{"compound": "rutile hafnium oxide", "method": "revPBE", "remark": "doubtful: it includes the strain energy of another functional's geometry", "ΔHf [eV per atom]": -3.31, "measured": "HfO2 (phase not stated): formation enthalpy -1113 kJ/mol (298 K)"}
{"compound": "L12 TiPt3", "method": "EAM (force field)", "remark": "without LO-TO splitting", "highest phonon wavenumber at q = 0 (without LO–TO splitting) [1/cm]": 240}
{"compound": "Ti4Fe2CN", "space_group": "P-3m1", "method": "r²SCAN", "calculated E_gap [eV]": 0.00}
{"compound": "Tl3ZnCl5", "space_group": "#140", "method": "r²SCAN", "remark": "doubtful: it includes the strain energy of another functional's geometry", "ΔHf [eV per atom]": -1.27}
{"compound": "CuSb2GaTe5", "space_group": "#156", "method": "PBE+D3(BJ)", "ΔHf [eV per atom]": -0.11}
{"compound": "ordered In0.5Al0.5P0.5Sb0.5", "space_group": "#25", "system": "+2% biaxial strain in the (001) plane, other dimensions held", "method": "PET-OMat-S (machine-learned potential)", "energy relative to the unstrained structure [meV per atom]": 8.158, "mean in-plane stress (negative in compression) [GPa]": 2.230}
{"compound": "Cs3K3FeO4", "space_group": "#186", "method": "r²SCAN", "magnetic moment per atom [μB/atom]": 0.00}
{"compound": "Sr2CaTi3O9", "space_group": "Cmmm", "system": "-2% uniaxial strain along [010]", "method": "DFT-LDA", "unit-cell parameter a [angstrom]": 5.476, "unit cell dimension b [angstrom]": 15.98, "lattice constant c [angstrom]": 3.860, "mass density [g/cm³]": 4.946, "nearest-neighbor distance averaged over all atoms [angstrom]": 2.058, "shortest Ca–neighbor distance in the first coordination shell [angstrom]": 2.612}
{"compound": "ordered Ge0.25Si0.75O2", "space_group": "#143", "method": "SevenNet-l3i5 (machine-learned potential)", "cell volume per atom [Å3/atom]": 16.7}
{"compound": "HSnPO3", "system": "isolated sheet, +2.25% uniaxial strain in its plane, at right angles to a shortest lattice vector", "method": "r²SCAN", "unit-cell parameter a [angstrom]": 4.606, "unit cell dimension b [angstrom]": 6.385, "out-of-plane distance between the outermost atoms [angstrom]": 4.711, "shortest Sn–neighbor distance in the first coordination shell [angstrom]": 2.112, "longest Sn–neighbour distance in the first coordination sphere [angstrom]": 2.163, "transverse in-plane strain ε_trans [%]": -0.101}
{"compound": "Ge2N2O", "space_group": "#36", "system": "at 4 GPa", "method": "GGA-PBEsol", "calculated smallest valence-to-conduction band gap at the same k-point [eV]": 3.217}
{"compound": "Ti2SnO6", "space_group": "#21", "system": "on the lattice of SnGe2O6", "method": "SevenNet-l3i5 (machine-learned potential)", "lowest zone-centre optic mode frequency (negative when imaginary) [1/cm]": -144.7}
{"compound": "AuAg3", "space_group": "P63/mmc", "method": "PBE+D3(BJ)", "mass density [g/cm³]": 12.73, "nearest-neighbor distance averaged over all atoms [angstrom]": 2.879, "unit-cell parameter a [angstrom]": 5.764, "lattice constant c [angstrom]": 4.722, "mean bond length between the Ag site and its 12 nearest neighbours [angstrom]": 2.885}
{"compound": "δ3-molybdenum mononitride", "system": "-2% biaxial strain in the (0001) plane", "method": "DFT-LDA", "cell volume per atom [Å3/atom]": 9.5, "measured": "unstrained MoN (P63mc): volume 10.01 Å³/atom (diffraction)"}
{"compound": "TiVSi4", "space_group": "#38", "system": "+3.6% biaxial strain in the (001) plane", "method": "GGA-PBEsol", "longest Ti–neighbour distance in the first coordination sphere [angstrom]": 2.768, "strain along the (001) plane normal [%]": -2.400}
{"compound": "ordered CsPbCl1.5I1.5", "space_group": "#25", "method": "PET-MAD-S 1.6 (machine-learned potential)", "cell volume per atom [Å3/atom]": 43.9}
{"compound": "SnPbSe2", "space_group": "P4/mmm", "method": "GGA-PBEsol", "ΔHf [eV per atom]": -0.48}
{"compound": "ordered Hf0.5Zr0.5Se2", "system": "isolated sheet, -1.2% uniaxial strain in its plane, at right angles to a shortest lattice vector", "method": "GLLB-SC", "effective mass of electrons [m_0]": 0.32}
{"compound": "rock-salt magnesium selenide", "space_group": "#225", "method": "MACE-MPA-0 (machine-learned potential)", "G_VRH [GPa]": 42.11, "Young's modulus E in the Hill approximation [GPa]": 103.1, "c11 [GPa]": 115.7, "c12 [GPa]": 35.50, "c44 [GPa]": 43.50}
{"compound": "Sb2SeTe2", "system": "sheet, +1.5% biaxial strain in its plane", "method": "PBE+D3", "energy relative to the unstrained structure [meV per atom]": 3.513, "mean in-plane 2D stress (positive = tensile) [N/m]": 1.187}
{"compound": "SnSe", "system": "sheet", "method": "GGA-PBEsol", "average in-plane Young's modulus of the sheet [N/m]": 48.33}
{"compound": "In4SbBi3", "space_group": "#99", "method": "GGA-PBE", "mass density [g/cm³]": 8.169, "nearest-neighbor distance averaged over all atoms [angstrom]": 3.118}
{"compound": "Cu2ZnSnS3Se", "space_group": "#1", "system": "+1.2% uniaxial strain along [010]", "method": "PBE0", "calculated E_gap [eV]": 1.86}
{"compound": "ordered ZrS0.5Se1.5", "space_group": "#164", "system": "P-3m1 order with 25% unlike pairs", "method": "optB88-vdW", "remark": "doubtful: the gap is so narrow that the bands may be inverted", "hole effective mass mh* harmonically averaged over directions [m_0]": 0.261}
{"compound": "ordered Mg0.5Zn0.5Al2O4", "space_group": "#216", "method": "PBE+D4", "calculated E_gap [eV]": 4.51}
{"compound": "ordered Zn0.5Cd0.5SnO3", "space_group": "#146", "system": "+3.6% uniaxial strain along [0001], other dimensions held", "method": "PET-MAD-S 1.6+D3(BJ) (machine-learned potential)", "energy relative to the unstrained structure [meV per atom]": 9.049, "σ_uniaxial (tensile > 0) [GPa]": 6.436}
{"compound": "h-BN", "space_group": "P63/mmc", "system": "-2.4% uniaxial strain along [11-20]", "method": "DFT-LDA", "energy relative to the unstrained structure [meV per atom]": 14.80, "σ_uniaxial (tensile > 0) [GPa]": -22.29}
{"compound": "TiWCN", "space_group": "#156", "system": "-3% uniaxial strain along [0001], other dimensions held", "method": "GGA-PBE", "magnetic moment per atom [μB/atom]": 0.16}
{"compound": "ordered PbTe0.5S0.5", "space_group": "#69", "method": "r²SCAN", "cell volume per atom [Å3/atom]": 29.2}
{"compound": "NaSbSeTe", "system": "isolated sheet, -2.4% uniaxial strain along a shortest lattice vector", "method": "RPBE", "effective mass of electrons [m_0]": 0.19}
{"compound": "3R-tantalum disulfide", "system": "at 1 GPa", "method": "r2SCAN+D3(BJ)", "remark": "without LO-TO splitting", "highest phonon wavenumber at q = 0 (without LO–TO splitting) [1/cm]": 411, "measured": "TaS2 (2H, P63/mmc) at ambient pressure: highest zone-centre phonon 404 cm⁻¹ (single crystal, 300 K, Raman spectroscopy)"}
{"compound": "ordered PtS0.75Se1.25", "space_group": "#156", "system": "+2.4% biaxial strain in the (0001) plane, other dimensions held", "method": "r2SCAN+D3(BJ)", "energy relative to the unstrained structure [meV per atom]": 16.96, "mean in-plane stress (negative in compression) [GPa]": 5.395}